First-principles data

MACE-MPA-0 (machine-learned potential) predicts that intermetallic Ir2NiCu [I4/mmm, #139] has a softest optical mode frequency at q = 0 (negative if unstable) of 105.7 cm⁻¹.
r2SCAN+rVV10 gives PbHgSe2 (lead mercury selenide) [P-6m2, #187] an electronic density of states near the Fermi level (within about 0.2 eV) of 0.143 states/eV per atom.
PBE gives a sheet of TaPtS3Se (remark: doubtful) a workfunction of 4.9 eV.
PBEsol gives As2 Ni6 P1 [P-6, #174] (ε_biax = +0.75% in the (0001) plane) (remark: doubtful: the k-mesh, or the interpolation on it, may be too coarse) an electronic density of states near the Fermi level (within about 0.2 eV) of 0.654 states/eV per atom.
PBE predicts that C [Fd-3m] has a calculated electronic band gap of 4.2 eV. Measurements on it find a band gap of 5.4 eV (diamond, 298 K).
PBE0@PBE gives ordered In1.5Al0.5O3 [R3, #146] (ε_biax = +1.2% in the (10-10) plane) a calculated electronic band gap of 3.7 eV.
rVV10 gives Ge1 S7 Sb3 Sc1 [P3m1, #156] (under uniaxial strain of -3% in the [0001] direction, other dimensions fixed) a mean nearest-neighbour distance of 2.674 Å, a shortest center-to-vertex distance in the S coordination polyhedron of 2.530 Å and a maximum first-shell bond length around sulfur of 2.966 Å.
PBEsol predicts that Al1 F1 Pb1 S2 [P4/mmm, #123] (under +6.75% shear between [001] and [100]) has a mean nearest-neighbour distance of 2.297 Å, a shortest center-to-vertex distance in the Al coordination polyhedron of 1.877 Å and a maximum first-shell bond length around aluminum of 1.877 Å.
PBEsol gives Ce [P63/mmc] a lattice parameter c of 5.662 Å.
PBE+U gives LiNbO3-type MgTiO3 [R3c] a cell volume per atom of 11 Å³/atom. In the lab, MgTiO3 (R-3) shows a volume of 10.25 Å³/atom (diffraction).
LDA predicts that intermetallic Fe5Co3Mn2 [P4/mmm, #123] has a maximum atom-resolved spin moment of 2.459 μ_B.
PBEsol gives ZrO2 [C2/m] a calculated electronic band gap of 4.4 eV. In experiments on ZrO2 (phase not stated), the band gap is 5.8 eV.
HSE06 gives La2ScAlS6 [P4/mmm] a calculated minimum direct energy gap of 2.060 eV.
Stillinger-Weber (force field) predicts that wurtzite CdSe [P63mc, #186] has a cell volume per atom of 28 Å³/atom. When it is measured, the volume is 28.05 Å³/atom (diffraction).
PBEsol predicts that Ta2B [I4/mcm] has a ρ_calc of 15.41 g/cm^3, a mean nearest-neighbour distance of 2.450 Å, a cell length a of 5.755 Å, a lattice parameter c of 4.850 Å and a mean B-site bond distance (CN = 10) of 2.455 Å. Experimentally, it has a density of 15.24 g/cm³ (X-ray density) and a = 5.778, c = 4.864 Å (CuAl2 type, X-ray diffraction).
PBE predicts that Sc3Cr2Si3 (scandium chromium silicide) [Cmcm, #63] has a calculated E_CBM − E_VBM over the mesh k-points only (may exceed the true Eg, taken as 0 if below 0.1 eV) of 0.00 eV.
r2SCAN gives PtCo3Ge2Si2 [Pm] (+2% uniaxial strain along [001]) a cell volume per atom of 13 Å³/atom.
PBE gives ScAlO3 (scandium aluminum oxide) [R32, #155] (R3-type order, 43% pairs of dissimilar atoms) a cell volume per atom of 10 Å³/atom. Measurements on ScAlO3 (Pnma) find a volume of 9.30 Å³/atom (293 K, diffraction).
PET-OMAD-S (machine-learned potential) gives C3 Ge1 Pb4 [P-4m2, #115] a cell volume per atom of 21 Å³/atom.
SevenNet-0 (machine-learned potential) predicts that PbSnO3 [Amm2] (remark: without LO-TO splitting) has a highest optical phonon frequency at Γ of 608 cm⁻¹.
PBEsol predicts that ordered In0.25Al0.75N [Cm, #8] has a cell volume per atom of 12 Å³/atom.
LDA gives RuSi2 (ruthenium silicide) [Fm-3m, #225] (remark: without LO-TO splitting) a highest optical phonon frequency at Γ of 268 cm⁻¹.
PBEsol gives TiSi6C7 [R3m] (-0.75% biaxial strain in the (0001) plane) a cell volume per atom of 11 Å³/atom.
r2SCAN gives SiSn [I-4m2] (at 6 GPa) a dilatation ΔV/V of -6.937 %.
SevenNet-l3i5 (machine-learned potential) gives ordered Sn0.5Si2Ge1.5C [Cm, #8] (uniaxially strained by +1% along [001]) an energy relative to the unstrained structure of 0.684 meV per atom and a tension-positive uniaxial stress of 1.235 GPa.
SevenNet-0 (machine-learned potential) gives K1 O2 Sb1 [C2/c, #15] (remark: doubtful: it relaxed to a cell whose proportions differ from the given one's by over 8%) a cell volume per atom of 20 Å³/atom.
LDA predicts that InTe (indium telluride) [Fm-3m, #225] has a cell volume per atom of 28 Å³/atom. In experiments on it, the volume is 29.22 Å³/atom (diffraction).
HSE06 gives ordered Sn0.25Ge0.75Te [Cm, #8] a calculated electronic band gap of 0.5 eV.
HSE06 gives CaPbSn2O6 (calcium lead tin oxide) [Pmm2, #25] a calculated electronic band gap of 3.1 eV.
PBE gives TiPt2CoSi4 (titanium platinum cobalt silicide) [Pm, #6] (uniaxially strained by +0.75% along [010]) a cell volume per atom of 15 Å³/atom.
rev-vdW-DF2 gives ordered W0.5Mo0.5STe [P3m1, #156] (at p = 6 GPa) a cell volume per atom of 20 Å³/atom.
GW (G₀W₀@PBE) predicts that ordered Ga0.75Al0.25P0.75As0.25 [Cm, #8] (under uniaxial strain of +3% in the [010] direction, other dimensions fixed) has a calculated minimum direct energy gap of 2.066 eV.